DFT results

Calculations on a sheet of Janus SnSSe (P3m1) (2 layers) with PBE+D3 (remark: doubtful) yield an EA of 5.53 eV.

Calculations on a two-dimensional structure of chromium silicon telluride (#148) (layer count 2) with r²SCAN yield a magnetic moment of 0.60 Bohr magnetons per atom.

When MnAlGe (P4/nmm) is measured, the volume is 15.15 Å³/atom (diffraction). Calculations on Cu2Sb-type manganese aluminum germanide with GGA-PBEsol yield a volume of 14.4 A^3/atom.

As measured, NiSi (Pnma) has a volume of 12.15 Å³/atom (diffraction). With GGA-PBE, we obtain for ε-FeSi-type nickel monosilicide a volume of 11.5 A^3/atom.

With GGA-PBE, we obtain for the (100) surface of PdNiGe2 (Pmn21) (7.0 Å film) (remark: doubtful: it includes the strain energy of another functional's geometry) a surface formation energy of 1.22 J/m2.

Calculations on Pt at the Co position in B20 cobalt monosilicide (site fraction 1/16) with GGA-PBE yield a cell length a of 4.461 Å, a mean distance between the dopant and its 13 nearest neighbours of 2.616 Å and a ΔV/V (per-atom volumes) of 2.109 %.

Experiment gives SiO2 (P43212) a = 4.98, c = 6.95 Å (α-cristobalite) and a density of 2.3 g/cm³ (cristobalite, tetragonal). Calculations on alpha-cristobalite silica with LDA yield a cell length a of 4.957 Å, a unit cell dimension c of 6.885 Å, a calculated density of 2.359 g/cc, a mean distance to the closest neighbouring atom of 1.613 Å and a min. internuclear distance of 1.613 Å.

With TPSS, we obtain for Al at the Ge position (next to 1 Ge and 3 Si) in ordered Sn$_{0.125}$Ge$_{0.25}$Si$_{0.625}$ (#156) (site fraction 1/8) a density of states N(E) averaged over approximately E$_F$ ± 0.4 eV of 0.089 states/eV per atom.

Calculations on a neutral vacancy on the Hf sublattice in ordered Hf$_{0.5}$Ti$_{0.5}$N (#187) (36-atom host supercell, chemical potentials taken from the elemental phases) with GGA-PBEsol yield a defect formation energy of 3.90 eV.

Calculations on the (001) face of ReSTe (#216) (film thickness 15.3 Å) with GGA-PBE yield a work function of 4.72 eV.

Calculations on a two-dimensional structure of ordered In$_{0.25}$Ga$_{0.75}$Se (#11) (1L nanosheet) with r²SCAN+D4 (remark: doubtful) yield an EA of 3.77 eV.

With BLYP+D3(BJ), we obtain for a neutral Se vacancy (site 4 of 4) in Sn3S2Se4 (P3m1) (36-atom cell, from the pure elements) (remark: doubtful: it includes the strain energy of another functional's geometry) a defect formation energy of 1.40 eV.

With GGA-PBE, we obtain for the (11$\bar{2}$0) face of calcium nitride fluoride (#166) (film thickness 5.3 Å) an ionization potential (IP) of 2.80 eV.

Calculations on a (001) film of AuGa (about 10 Å thick, with Al for the outermost Ga) with revPBE (remark: doubtful) yield a density of states N(E) averaged over approximately E$_F$ ± 0.2 eV of 0.448 states/eV per atom.

With rev-vdW-DF2, we obtain for a two-dimensional structure of Ge$_2$S$_5$SbSc (#156) (1L nanosheet) (remark: doubtful) an EA of 5.69 eV.

With GGA-PBE, we obtain for a neutral vacancy on the Ta sublattice in Mo$_2$N$_5$TaW$_2$ (#187) (40-site supercell) an avg. 1NN radial relaxation around the defect (+ outward, − inward) of 0.057 Å and a max. displacement of host atoms of 0.119 Å.

With LDA, we obtain for a neutral vacancy on the Mo sublattice (site 3 of 3) in Mo$_3$S$_8$Ta (#25) (24-site supercell) a density of states N(E) averaged over approximately E$_F$ ± 0.4 eV of 0.258 states/eV per atom.

With r²SCAN, we obtain for a neutral vacancy on the O sublattice in wulfenite (lead molybdate) (#88) (24-site supercell) (remark: doubtful) a largest on-site spin moment of 0.707 Bohr magnetons.

Calculations on Ga2SbAs (P4mm) with PBE+D3(BJ) yield a cell length a of 4.341 Å, a unit cell dimension c of 4.663 Å, a calculated density of 6.350 g/cc, a mean distance to the closest neighbouring atom of 2.669 Å and a mean spacing of neighbouring layers of 4.663 Å.

Calculations on ordered Sn$_{0.5}$Si$_{0.5}$O$_2$ (#65) with HSE yield a calculated largest gap near E$_F$ of 3.632 eV and a calculated E$_{gap}$ (HOMO-LUMO) of 3.632 eV.

With r²SCAN, we obtain for the (010) surface of MgZnO2 (C2/m) (6.0 Å film) an ionization potential (IP) of 5.06 eV.

Calculations on a neutral Ga vacancy in ZrZn2Ga (P4/mmm) (32-atom cell, from the pure elements) with PET-OMAD-S (machine-learned potential) yield a defect formation energy of 2.38 eV.

Calculations on a neutral O vacancy in SrSiO3 (Pm-3m) (40-atom cell, from the pure elements) with r²SCAN yield a defect formation energy of 6.35 eV.

With LDA, we obtain for the (100) face of CrB-type calcium monosilicide (#63) (film thickness 6.7 Å) a density of states N(E) averaged over approximately E$_F$ ± 0.2 eV of 0.767 states/eV per atom.